Calculated properties

Mg₂Pd₃Zn [P4/mmm] was studied in MACE-MPA-0 (machine-learned potential) (remark: doubtful: it relaxed to a cell whose proportions differ from the given one's by over 8%), where its Hill shear modulus equals 33.41 GPa, its VRH Young's modulus equals 90.02 GPa, its elastic stiffness c11 equals 115.8 GPa, its elastic stiffness c12 equals 91.74 GPa, its elastic stiffness c13 equals 88.48 GPa and its elastic stiffness c33 equals 114.3 GPa. TiCrSe₂ [P-31m] was studied in PET-OMat-S (machine-learned potential) (remark: doubtful: it relaxed to a cell whose proportions differ from the given one's by over 8%), where its min. optical phonon freq. at Γ (imag. as negative) equals 79.95 cm-1. Within DFT-HSE06, KCuSe [P-6m2] is found to have a calculated direct gap E_g,dir of 1.342 eV. Ag₂CuAl [P4mm] was studied in HISS, where its D(E) averaged from about 0.2 eV below to about 0.2 eV above E_F equals 0.183 states/eV per atom and its avg. Fermi velocity v_F equals 12.72 10⁵ m/s. BaSrCaRuO₆ [I-4] was studied in DFT-PBEsol, where its magnetization M equals 0.20 μB per atom. Ti5TaAu2 [P-4m2] was studied in DFT-r2SCAN, where its D(E) averaged from about 0.2 eV below to about 0.2 eV above E_F equals 0.717 states/eV per atom. Rb3Al2GaBi3H3 [R3] (+3% uniaxial strain along [1-100], other dimensions held) was studied in DFT-PBEsol, where its min. optical phonon freq. at Γ (imag. as negative) equals 45.14 cm-1. Within DFT-PBEsol, Ta2Fe3Mn [R-3m] (remark: doubtful; without LO-TO splitting) is found to have a highest-frequency Γ mode without LO–TO splitting of 323 cm-1. Within MACE-MPA-0 (machine-learned potential), PbMg₂SeTe₂ [Cm] is found to have a min. optical phonon freq. at Γ (imag. as negative) of 24.80 cm-1. Within DFT-r2SCAN, Ba₂CaTa₂O₈ [R-3m] is found to have a mean atomic volume of 16.7 Å3/atom. In₃GaAlP₅ [Cm] was studied in DFT-PBEsol (remark: doubtful), where its relative permittivity ε_r (electronic contribution, averaged over directions) equals 10.46 and its zero-frequency electronic refractive index (directional average) equals 3.234. Within DFT-HSE06, Zr₂Nb₂CO₃ [Cmmm] (same cell size and shape as Zr₂Nb₂CN₃) is found to have a calculated band gap of 0.00 eV. TlMgGaI₂Br₄ [C2] was studied in PET-OMAD-S+D3(BJ) (machine-learned potential) (remark: without LO-TO splitting), where its highest-frequency Γ mode without LO–TO splitting equals 261 cm-1. MgCd2ZnSe4 [Pmm2] was studied in DFT-HSE06, where its calculated band gap equals 2.13 eV. Within DFT-r2SCAN, CoNi3Si8 [Pm-3m] (-2.25% uniaxial strain along [110], other dimensions held) is found to have an electrical resistivity at 300 K of 6.8 μΩ·cm. Within DFT-PBEsol, MgGaAlSeSTe₂ [P1] (biaxial ε_∥ = +0.5%, (010) plane) is found to have a calculated band gap of 1.75 eV. SrPb₅S₆ [C2/m] was studied in DFT-HSE06 (remark: without LO-TO splitting), where its highest-frequency Γ mode without LO–TO splitting equals 239 cm-1. B1 cadmium selenide (biaxial ε_∥ = +2.4%, (110) plane) was studied in DFT-r2SCAN, where its calculated band gap equals 0.00 eV. Measurements on unstrained CdSe (phase not stated) find a band gap of 1.7 eV (bulk macrocrystals). Within r2SCAN+SOC, ZnTl₂SnSb₄ [I-42m] is found to have a mean atomic volume of 34.2 Å3/atom. NaTiSe₂ [I-4m2] was studied in DFT-HSE06 (remark: doubtful), where its calculated band gap equals 1.38 eV. magnesium metagermanate [C2/m] (same cell size and shape as MgSiO₃) was studied in r2SCAN+rVV10, where its calculated direct gap E_g,dir equals 3.963 eV. Measurements on unstrained MgGeO3 (Pbca) find an optical gap of 5.68 eV (polycrystal, 295 K, diffuse reflectance). NbRu2Cu [P4/mmm] was studied in DFT (LDA) (remark: doubtful: it includes the strain energy of another functional's geometry), where its heat of formation equals -0.03 eV atom⁻¹. Within DFT-r2SCAN, Ti3Ru [Cmcm] is found to have a calculated band gap of 0.00 eV. Within DFT-HSE06, 6H-silicon carbide [P6₃mc] (biaxial ε_∥ = +1.6%, (0001) plane) is found to have a calculated band gap of 2.87 eV. As measured, unstrained SiC (6H, P63mc) has a band gap of 3.0 eV (UV-Vis-NIR transmission). Within PET-OMAD-S (machine-learned potential), Ba₂RhPd [R3m] (remark: without LO-TO splitting) is found to have a highest-frequency Γ mode without LO–TO splitting of 185 cm-1. Within DFT-HSE06, MgLaCu₂P₂ [P-3m1] is found to have a calculated band gap of 0.00 eV. Within r2SCAN0, Cs₃NbSeTe₃ [R3m] is found to have a calculated band gap of 2.98 eV. Ti₂RuAl [Immm] was studied in DFT-r2SCAN, where its mean atomic volume equals 15.2 Å3/atom. Within DFT-HSE06, NaS [C2/m] is found to have a mean atomic volume of 21.2 Å3/atom. Experimentally, NaS (R-3m) has a volume of 26.23 Å³/atom (diffraction). Within PET-MAD-S 1.6 (machine-learned potential), Pb₄CdTe₂Se₃ [Cm] is found to have a heat of formation of -0.59 eV atom⁻¹. Within r2SCAN+D3(BJ), layered hexagonal MgMoN₂ (biaxial ε_∥ = +4.5%, (10-10) plane) (remark: without LO-TO splitting) is found to have a highest-frequency Γ mode without LO–TO splitting of 744 cm-1. Mn2As2O7 [C2/m] was studied in PBEsol+DMFT (remark: not the ground state), where its largest persistent d-electron local moment in the paramagnet equals 4.847 μ_B and its largest instantaneous d-electron local moment equals 4.862 μ_B.